Crystal; Symmetry; Case; Method; Remark; Result; lab value
Hf₄CN₃; Pmmm; -2.4% [001] uniaxial strain; DFT-PBE; -; "a-axis lattice constant 3.264 angstrom; lattice constant b 4.561 angstrom; lattice parameter c 6.308 angstrom; density 13.58 g cm⁻³; average nearest-neighbor distance ⟨dNN⟩ 2.260 angstrom; minimum first-shell coordination distance d_min of Hf 2.253 angstrom"; -
Fe₇Co; P2/m; -3% [010] uniaxial strain; DFT-PBEsol; -; "a-axis lattice constant 2.437 angstrom; lattice constant b 3.831 angstrom; lattice parameter c 9.275 angstrom; density 8.651 g cm⁻³; average nearest-neighbor distance ⟨dNN⟩ 2.383 angstrom; minimum first-shell coordination distance d_min of Co 2.383 angstrom"; -
InAl4Sb5; R3m; at 1 GPa; DFT (r2SCAN); -; "a-axis lattice constant 4.399 angstrom; lattice parameter c 53.82 angstrom; density 4.592 g cm⁻³; average nearest-neighbor distance ⟨dNN⟩ 2.670 angstrom; minimum first-shell coordination distance d_min of In 2.756 angstrom; maximum distance from In to its first-shell neighbors 2.808 angstrom"; -
cubic perovskite YAlO₃; -; -; DFT (r2SCAN); -; "a-axis lattice constant 3.681 angstrom; density 5.456 g cm⁻³; average nearest-neighbor distance ⟨dNN⟩ 1.993 angstrom"; YAlO3 (orthorhombic perovskite, Pnma): density 5.35 g/cm³
GeS; -; freestanding sheet, uniaxial strain εxx = -0.75%, x ∥ shortest lattice vector; DFT-PBE; -; "a-axis lattice constant 3.610 angstrom; average nearest-neighbor distance ⟨dNN⟩ 2.427 angstrom; geometric thickness (center to center of the outermost atoms) 2.577 angstrom; minimum first-shell coordination distance d_min of S 2.427 angstrom; maximum distance from S to its first-shell neighbors 2.453 angstrom; in-plane lateral strain 1.007 %"; -
TiPtTe4; P2/m; at 6 GPa; PBE+D3(BJ); -; "a-axis lattice constant 5.659 angstrom; lattice constant b 3.825 angstrom; lattice parameter c 6.439 angstrom; density 8.979 g cm⁻³; average nearest-neighbor distance ⟨dNN⟩ 2.686 angstrom; minimum first-shell coordination distance d_min of Pt 2.660 angstrom"; -
Zr₂NbV₂Re; C2/m; -3% biaxial strain parallel to (010); DFT-PBEsol; -; "a-axis lattice constant 8.694 angstrom; lattice constant b 5.459 angstrom; lattice parameter c 5.096 angstrom; density 9.350 g cm⁻³; average nearest-neighbor distance ⟨dNN⟩ 2.689 angstrom; minimum first-shell coordination distance d_min of Re 2.548 angstrom"; -
ThTi2O6; C2/c; -0.5% uniaxial strain along [010]; DFT (r2SCAN); -; "a-axis lattice constant 10.83 angstrom; lattice constant b 8.551 angstrom; lattice parameter c 5.209 angstrom; density 6.437 g cm⁻³; average nearest-neighbor distance ⟨dNN⟩ 1.957 angstrom; minimum first-shell coordination distance d_min of Ti 1.862 angstrom"; "ThTi2O6 (C2/c): a = 10.799, b = 8.57, c = 5.192 Å (single crystal, single-crystal XRD, on the paper's own axes); unstrained ThTi2O6 (α, C2/c): density 6.462 g/cm³ (single crystal, from lattice constants, X-ray)"
Hf₃NbC₄; Pm-3m; under 4 GPa; DFT-PBE; -; "a-axis lattice constant 4.578 angstrom; density 11.71 g cm⁻³; average nearest-neighbor distance ⟨dNN⟩ 2.289 angstrom; minimum first-shell coordination distance d_min of Nb 2.289 angstrom; maximum distance from Nb to its first-shell neighbors 2.289 angstrom; volume change -1.504 %"; -
CaMg2Sb2; P-3m1; -; DFT-PBE; -; "a-axis lattice constant 4.689 angstrom; lattice parameter c 7.583 angstrom; density 3.821 g cm⁻³; average nearest-neighbor distance ⟨dNN⟩ 2.951 angstrom; minimum first-shell coordination distance d_min of Ca 3.279 angstrom; maximum distance from Ca to its first-shell neighbors 3.279 angstrom"; a = 4.649, c = 7.561 Å (polycrystal, powder X-ray diffraction), density 3.95 g/cm³ (Al2CaSi2 type, direct density measurement)
MoSTe; R3m; -; r²SCAN+D3(BJ); -; "a-axis lattice constant 3.351 angstrom; lattice parameter c 19.65 angstrom; density 6.663 g cm⁻³; average nearest-neighbor distance ⟨dNN⟩ 2.519 angstrom; minimum first-shell coordination distance d_min of Mo 2.425 angstrom; maximum distance from Mo to its first-shell neighbors 2.707 angstrom"; -
Nb₇Ni₆B₈; P6/m; -; DFT-PBE; -; "a-axis lattice constant 8.943 angstrom; lattice parameter c 3.327 angstrom"; -
cubic ZrO₂; Fm-3m; under 2 GPa; DFT-PBE; -; "a-axis lattice constant 5.102 angstrom; density 6.164 g cm⁻³; average nearest-neighbor distance ⟨dNN⟩ 2.209 angstrom; minimum first-shell coordination distance d_min of Zr 2.209 angstrom; maximum distance from Zr to its first-shell neighbors 2.209 angstrom; volume change -0.828 %"; "ZrO2 (cubic, Fm-3m) at ambient pressure: density 5.9 g/cm³ (stabilised with CaO); ZrO2 (fluorite, Fm-3m) at ambient pressure: a = 5.07 Å"
51R-SiC; -; -; DFT-PBE; -; "a-axis lattice constant 3.095 angstrom; lattice parameter c 129.1 angstrom; density 3.172 g cm⁻³; average nearest-neighbor distance ⟨dNN⟩ 1.895 angstrom; shortest interatomic distance involving Si 1.894 angstrom"; a = 3.073 Å (51R(1)), density 3.218 g/cm³ (51R, 300 K)
WTaO4; I-4m2; at 12 GPa, started as I-4m2; DFT-PBEsol; -; "a-axis lattice constant 3.939 angstrom; lattice parameter c 8.202 angstrom; density 11.19 g cm⁻³; average nearest-neighbor distance ⟨dNN⟩ 1.970 angstrom; shortest interatomic distance involving W 1.970 angstrom"; -
ordered In₀.₅Ga₀.₅S₀.₅Se₀.₅; -; freestanding sheet; DFT-PBEsol; -; "a-axis lattice constant 3.768 angstrom; average nearest-neighbor distance ⟨dNN⟩ 2.494 angstrom; geometric thickness (center to center of the outermost atoms) 5.018 angstrom; minimum first-shell coordination distance d_min of Ga 2.395 angstrom; maximum distance from Ga to its first-shell neighbors 2.607 angstrom"; -
Mg₂SnSe₆O; -; freestanding sheet; DFT-PBE; -; "a-axis lattice constant 6.919 angstrom; average nearest-neighbor distance ⟨dNN⟩ 2.402 angstrom; geometric thickness (center to center of the outermost atoms) 3.752 angstrom"; -
Ru₆Ge₂Si; P-6; +0.5% biaxial strain parallel to (0001); DFT-PBEsol; -; "a-axis lattice constant 6.168 angstrom; lattice parameter c 3.801 angstrom; density 10.34 g cm⁻³; average nearest-neighbor distance ⟨dNN⟩ 2.414 angstrom; minimum first-shell coordination distance d_min of Ru 2.329 angstrom; maximum distance from Ru to its first-shell neighbors 2.991 angstrom"; -
TiVO₄; Cmmm; +1.5% biaxial strain parallel to (100); DFT-PBE; -; "a-axis lattice constant 6.483 angstrom; lattice constant b 6.676 angstrom; lattice parameter c 2.949 angstrom; density 4.236 g cm⁻³; average nearest-neighbor distance ⟨dNN⟩ 1.952 angstrom; minimum first-shell coordination distance d_min of O 1.952 angstrom"; -
nickeline (NiAs); P6₃/mmc; -2.4% biaxial strain parallel to (0001); DFT-PBE; -; "a-axis lattice constant 3.560 angstrom; lattice parameter c 5.169 angstrom; density 7.822 g cm⁻³; average nearest-neighbor distance ⟨dNN⟩ 2.428 angstrom; minimum first-shell coordination distance d_min of Ni 2.428 angstrom; maximum distance from Ni to its first-shell neighbors 2.585 angstrom"; unstrained NiAs (nickeline, P63/mmc): a = 3.619, c = 5.025 Å, density 7.8 g/cm³ (printed as specific gravity)
FeSn2; Fmmm; -; DFT-PBE; -; "a-axis lattice constant 5.331 angstrom; lattice constant b 9.270 angstrom; lattice parameter c 9.290 angstrom; density 8.487 g cm⁻³; average nearest-neighbor distance ⟨dNN⟩ 2.753 angstrom; minimum first-shell coordination distance d_min of Sn 2.795 angstrom"; -
ZnSnO3; R32; at 5 GPa; DFT-PBEsol; -; "a-axis lattice constant 5.229 angstrom; lattice parameter c 14.04 angstrom; density 6.958 g cm⁻³; average nearest-neighbor distance ⟨dNN⟩ 2.012 angstrom"; -
W₂TiVO₈; Immm; -1.2% biaxial strain parallel to (001); DFT-PBE; not the ground state; "a-axis lattice constant 5.691 angstrom; lattice constant b 6.566 angstrom; lattice parameter c 6.887 angstrom; density 7.671 g cm⁻³; average nearest-neighbor distance ⟨dNN⟩ 1.955 angstrom; minimum first-shell coordination distance d_min of V 1.930 angstrom"; -
SnGeO4; Pnc2; -; DFT-PBEsol; -; "a-axis lattice constant 5.022 angstrom; lattice constant b 4.559 angstrom; lattice parameter c 5.540 angstrom; density 6.686 g cm⁻³; average nearest-neighbor distance ⟨dNN⟩ 1.906 angstrom"; -
ordered PtGe₀.₅Si₀.₅; Pmn2₁; -; DFT-PBE; -; "a-axis lattice constant 3.655 angstrom; lattice constant b 5.804 angstrom; lattice parameter c 6.078 angstrom; density 12.64 g cm⁻³; average nearest-neighbor distance ⟨dNN⟩ 2.479 angstrom; minimum first-shell coordination distance d_min of Si 2.437 angstrom"; -
KLaTi₂O₆; Amm2; -2% [001] uniaxial strain; DFT-PBE; -; "a-axis lattice constant 7.915 angstrom; lattice constant b 5.582 angstrom; lattice parameter c 5.493 angstrom; density 5.059 g cm⁻³; average nearest-neighbor distance ⟨dNN⟩ 2.087 angstrom; average lateral strain 0.316 %"; -
ordered Hf₀.₂₅Zr₀.₅Ti₀.₂₅N; Pmm2; +2% [100] uniaxial strain; DFT-PBE; -; "a-axis lattice constant 3.192 angstrom; lattice constant b 5.384 angstrom; lattice parameter c 5.383 angstrom; density 8.343 g cm⁻³; average nearest-neighbor distance ⟨dNN⟩ 2.220 angstrom; minimum first-shell coordination distance d_min of Ti 2.188 angstrom"; -
Ni₆MoSi₆; P6/mmm; +2.4% biaxial strain parallel to (0001); DFT-PBE; -; "a-axis lattice constant 4.994 angstrom; lattice parameter c 7.434 angstrom; density 6.377 g cm⁻³; average nearest-neighbor distance ⟨dNN⟩ 2.374 angstrom; minimum first-shell coordination distance d_min of Ni 2.352 angstrom; maximum distance from Ni to its first-shell neighbors 2.580 angstrom"; -
Zr₂TaTiSi₄; Pm; +3% [100] uniaxial strain; DFT-PBEsol; -; "a-axis lattice constant 5.293 angstrom; lattice constant b 3.695 angstrom; lattice parameter c 6.644 angstrom; density 6.692 g cm⁻³; average nearest-neighbor distance ⟨dNN⟩ 2.535 angstrom; minimum first-shell coordination distance d_min of Zr 2.690 angstrom"; -
RbLaTa2O7; P4/mmm; -; DFT (r2SCAN); -; "a-axis lattice constant 3.881 angstrom; lattice parameter c 11.24 angstrom; density 6.848 g cm⁻³; average nearest-neighbor distance ⟨dNN⟩ 2.112 angstrom; minimum first-shell coordination distance d_min of Ta 1.789 angstrom; maximum distance from Ta to its first-shell neighbors 1.988 angstrom"; a = 3.881, c = 11.121 Å (tetragonal layered perovskite, powder, X-ray diffraction)
GaVO₄; Cmmm; under 15 GPa; DFT-PBEsol; -; "a-axis lattice constant 6.173 angstrom; lattice constant b 6.364 angstrom; lattice parameter c 2.820 angstrom; density 5.535 g cm⁻³; average nearest-neighbor distance ⟨dNN⟩ 1.844 angstrom"; -
SnO; Pmn21; -; PBE+D3(BJ); doubtful; "a-axis lattice constant 3.358 angstrom; lattice constant b 5.726 angstrom; lattice parameter c 3.858 angstrom"; -